Calculated properties

Formula & Symmetry & Case & expt. & Functional & Result \\
\hline
MnRb$_2$F$_5$ & P4/mmm, tetragonal & at the lattice parameters of Cs$_2$MnF$_5$ & MnRb2F5 (P4/mmm): ordered moment 3.3 μB (for Mn, give or take 0.1, by neutron diffraction, on a powder) & GGA-PBEsol & largest spin moment on one atom 3.651 μB; magnetocrystalline anisotropy (positive for an easy axis) 0.130 meV/atom; magnetocrystalline anisotropy per volume (positive for an easy axis) 0.989 MJ/m³; orbital moment of the most magnetic element -0.032 μB \\
Cr2ZrTi2CP4 & Imm2 & - & - & HSE & largest spin moment on one atom 3.214 μB \\
Mn$_2$HfBa$_3$O$_9$ & P$\bar{3}$m1, trigonal & under +3% shear between [0001] and [11$\bar{2}$0] & - & mBJ & largest spin moment on one atom 2.509 μB \\
ZrMnO$_3$ & R3c, rhombohedral & -0.75% (0001) biaxial strain & - & LDA & largest spin moment on one atom 4.614 μB \\
VNbO$_4$ & Pmc2$_1$, orthorhombic & - & - & HSEsol & largest spin moment on one atom 1.610 μB \\
NiWO4 & P2/c & +3% uniaxial strain along [010] & NiWO4 (P2/c): ordered moment 2.25 μB (for Ni, by neutron diffraction, on a single crystal) & WC & largest spin moment on one atom 1.568 μB \\
BaVI4 & P2/m & - & - & GGA-PBEsol & largest spin moment on one atom 2.692 μB \\
Cr$_5$RbS$_8$ & C2/m, monoclinic & +1.5% (001) biaxial strain & - & PBEsol+U & largest spin moment on one atom 3.302 μB \\